| Crystal | Symmetry | System | Theory | Remark | Result | experiment |
|---|---|---|---|---|---|---|
| zircon-type cerium vanadate | - | - | BEEF-vdW | - | lattice constant a 7.470 Å; lattice constant c 6.558 Å | a = 7.399, c = 6.496 Å (300 K, powder XRD) |
| rhombohedral cadmium chloride (CdCl2) | R-3m, #166 | - | r²SCAN | - | highest phonon at Γ with LO-TO splitting 234 cm⁻¹ | - |
| monoclinic Cr2K3P3S12 | P2_1/c, #14 | - | BEEF-vdW | it relaxed far from the starting structure; in its own antiferromagnetic order | net magnetic moment 0.00 μB/atom | - |
| orthorhombic indium(I) bromide (InBr) | Cmcm, #63 | - | PBE0 | - | volume 33.9 Å³/atom | volume 32.67 Å³/atom (diffraction) |
| γ-tin nitride | - | - | r²SCAN | - | elastic constant C33 282 GPa; elastic constant C44 141 GPa; elastic constant C66 141 GPa | - |
| rhombohedral lithium tin arsenide (LiSn2As2) | R-3m, #166 | - | revPBE+D3 | - | formation energy -0.27 eV/atom | - |
| C15 ZrMo2 | Fd-3m | - | HSE06+D3 | - | elastic constant C33 309 GPa; elastic constant C44 82.3 GPa; elastic constant C66 82.3 GPa | - |
| Ti3GeC2 MAX phase | - | - | PBEsol | - | net magnetic moment 0.00 μB/atom | - |
| cubic molybdenum antimonide (Mo3Sb7) | Im-3m, #229 | - | HSE06 | - | net magnetic moment 0.00 μB/atom | - |
| cesium hexaiodostannate double perovskite | - | - | RPBE | - | lattice constant a 12.720 Å | a = 11.653 Å (powder, diffraction) |
| vacancy-ordered double perovskite cesium hexabromostannate | Fm-3m, #225 | - | revPBE+D3 | - | formation energy -1.30 eV/atom | - |
| β-iron disilicide | - | - | vdW-DF-cx | - | formation energy -0.49 eV/atom | formation enthalpy -81.17 kJ/mol |
| monoclinic EuK2GeSe5 | P2_1/c, #14 | after r2SCAN+rVV10 structural relaxation | B3LYP | - | computed least direct gap 1.80 eV | band gap 1.84 eV (monoclinic) |
| rutile nickel(II) fluoride | - | - | vdW-DF2 | - | elastic constant C33 190 GPa; elastic constant C44 37.7 GPa; elastic constant C66 83.7 GPa | C33 220.8 GPa (300 K, ultrasonic pulse superposition), C44 46.5 GPa (300 K, ultrasonic pulse superposition), C66 99.4 GPa (300 K, ultrasonic pulse superposition) |
| Sr2CdGe2OS6 | P-421m | - | MS2 | - | volume 24.2 Å³/atom | - |
| BiMn2O5 | Pbam | - | optB88-vdW | - | formation energy -1.84 eV/atom | - |
| pyrite-type manganese disulfide | - | - | revPBE+D3 | D3 may have made this false | formation energy -0.70 eV/atom | formation enthalpy -223.9 kJ/mol (298 K) |
| α-sodium molybdate | - | - | AM05 | - | computed band gap 4.46 eV | optical gap 4.57 eV (absorption edge from [F(R)hv]^2 plot, UV-Vis diffuse reflectance) |
| Ba2CuTeO6 | C2/m | - | optB88-vdW | - | spin moment of Cu 0.52 μB | - |
| YB6 | Pm-3m | - | BEEF-vdW | - | lattice constant a 4.097 Å | a = 4.102 Å (polycrystal) |
| Cr2O3 | R-3c | - | r²SCAN | - | cohesive energy 5.53 eV per atom | cohesive energy 5.5294 eV per atom (hexagonal, 0 K) |
| sigma-phase AlTa2 | - | - | PBEsol | - | volume 16.7 Å³/atom | - |
| monoclinic nickel phosphorus trisulfide (NiPS3) | C2/m, #12 | - | PBEsol | - | lattice constant a 5.728 Å; lattice constant b 9.919 Å; lattice constant c 6.649 Å; cell angle β 106.29 degrees | a = 5.816, b = 10.074, c = 6.621 Å (monoclinic layered, single crystal, 293 K, single-crystal XRD, on the paper's own axes) |
| orthorhombic chromium(II) orthosilicate (Cr2SiO4) | Fddd, #70 | - | r²SCAN | - | spin moment of Cr 2.88 μB | - |
| rutile MnF2 | P42/mnm | - | r2SCAN+D4 | the highest of several in any direction; with HSE06's ε∞ | LO phonon at Γ 511 cm⁻¹ | - |
| rock-salt rubidium bromide | - | - | PBEsol | - | TO phonon at Γ 85.2 cm⁻¹ | zone-centre TO phonon 92.5 cm⁻¹ (NaCl type, infrared absorption) |
| C14 Mn2Ti | - | - | rev-vdW-DF2 | - | formation energy -0.32 eV/atom | formation enthalpy -86.75 kJ/mol, or -0.2997 eV/atom (298 K, drop calorimetry) |
| monoclinic potassium copper sulfide (KCu3S2) | C2/m, #12 | - | LDA | - | formation energy -0.53 eV/atom | - |
| copper (Cu) | - | - | vdW-DF-cx | - | lattice constant a 3.580 Å | a = 3.62 Å (fcc) |
| rhombohedral bismuth telluride | R-3m, #166 | - | BLYP | it relaxed far from the starting structure; without LO-TO splitting | highest zone-center phonon frequency 130 cm-1 | highest zone-centre phonon 134 cm⁻¹ (single crystal, 298 K, A1g Raman mode, bulk, Raman spectroscopy) |
| alpha-copper(I) thiocyanate | - | - | PBE0 | - | volume 17.0 Å³/atom | volume 16.53 Å³/atom (diffraction) |
| orthorhombic GaGd4SbS9 | Aea2, #41 | - | HSEsol | - | lattice constant a 13.452 Å; lattice constant b 13.794 Å; lattice constant c 14.077 Å | a = 13.573, b = 13.896, c = 14.098 Å (293 K, diffraction, on the paper's own axes) |